Computed values

When Hg3Tl7 in P63mc is calculated with PBEsol, the mean linear thermal expansion at 300 K in the full quasi-harmonic approximation by PBEsol is 33.3 10⁻⁶/K, the share of the other modes' expansion at 300 K that stiffening modes cancel, by PBEsol is 12 % and the adiabatic warming under pressure at 300 K by PBEsol is 15.1 K/GPa.
We ran r2SCAN+rVV10 on CaMgSn in Pnma and found that its volume is 26.6 Å³ per atom. In experiments on CaMgSn (Pnma), the volume is 26.68 Å³/atom (diffraction).
We ran r2SCAN+rVV10 on LuThSb2Te2 in P4mm and found that its share of sunlight that a flat surface absorbs is 53 %, its plasmonic quality −ε1/ε2 at 633 nm is 0.00 and its reflectance at 633 nm is 36 %.
We ran r2SCAN, static, by perturbation theory on TiP2S6 in R3 and found that its powder-averaged static d is 25.38 pm/V and its largest static d for like polarisations is 36.81 pm/V.